As measured, SiO2 (P42/mnm) at ambient pressure has an optical gap of 8.75 eV (single crystal, 290 K, optical absorption threshold). HSEsol predicts that low cristobalite (silicon dioxide) (under 7.5 GPa pressure) has a calculated smallest valence-to-conduction band gap at the same k-point of 7.591 eV. DFT (LDA) gives WS2 (tungsten disulphide) (space group P6_3/mmc, no. 194) (+4.5% [1-100] uniaxial strain, lateral dimensions fixed) a min. optical phonon freq. at Γ (imag. as negative) of 23.30 1/cm. In experiments on ZnO (P63mc), a = 3.249, c = 5.206 Å and the density is 5.68 g/cm³ (hexagonal (6mm), single crystal). DFT-PBEsol gives wurtzite zinc(II) oxide a unit-cell parameter a of 3.232 Å, a unit-cell edge length c of 5.217 Å, a density ρ of 5.727 g/cc, a mean NN distance of 1.970 Å, a smallest first-neighbour distance of zinc of 1.970 Å and a d_max from Zn to its first coordination shell of 1.977 Å. DFT-PBE gives ScGaAl2N4 (space group P3m1) a compression modulus of 168 GPa. PBE+U gives InFe2GaO6 (space group P-3m1) (no spin) (remark: doubtful: it includes the strain energy of another functional's geometry) an energy difference E − E(FM start) of 2588 meV per Fe atom. MACE-MPA-0 (machine-learned potential) predicts that MoW3 (space group Fm-3m, no. 225) (in the unit cell of Nb3Mo) has a min. optical phonon freq. at Γ (imag. as negative) of 123.9 1/cm. DFT-PBEsol predicts that a sheet of Ge2SSe has an EA of 3.3 eV. As measured, CdIn2Se4 (β) at ambient pressure has a smallest direct gap of 1.49 eV (300 K, absorption). B3LYP predicts that CdIn2Se4 (cadmium indium selenide) (space group I-42m, no. 121) (under 1.5 GPa pressure) has a calculated smallest valence-to-conduction band gap at the same k-point of 1.834 eV. DFT-PBE predicts that Ge3Si3Sn2 (space group Cm, no. 8) (+1% [100] uniaxial strain) has a d_max from Ge to its first coordination shell of 2.680 Å and an average transverse strain of -0.181 %. MACE-MPA-0 (machine-learned potential) predicts that CsCl-type AgMg has a polycrystalline longitudinal elastic wave velocity vl of 3.871 km s⁻¹, a vt (polycrystal) of 1.986 km s⁻¹ and a θD from the mean sound velocity of 250.3 K. DFT (LDA) predicts that NbSe8TaTi2 (space group C2/m, no. 12) (remark: doubtful) has a density of states N(E) averaged over approximately EF ± 0.4 eV of 0.543 states/eV per atom. DFT (LDA) predicts that Mn2PdPtNi4 (space group Pmm2) has a density of states N(E) averaged over approximately EF ± 0.2 eV of 1.136 states/eV per atom, a spin polarisation near the Fermi level of 14.43 % and a maximum spin magnetic moment on a single atom of 3.437 Bohr magnetons. DFT (LDA) gives NiRuSi4 (space group R-3m, no. 166) (remark: doubtful: it includes the strain energy of another functional's geometry) an E_f of -0.4 eV per atom. DFT-PBE gives CHf2N3Zr2 (space group R-3m, no. 166) (ε_biax = -1.5% in the (0001) plane) a lattice strain perpendicular to the (0001) planes of 1.107 %. DFT-r2SCAN predicts that GeMnS2 (space group C2/m, no. 12) (ε_biax = -1.5% in the (001) plane) has a maximum spin magnetic moment on a single atom of 4.342 Bohr magnetons. DFT-HSE06 gives a sheet of SnS2 a calculated smallest valence-to-conduction band gap at the same k-point of 2.660 eV.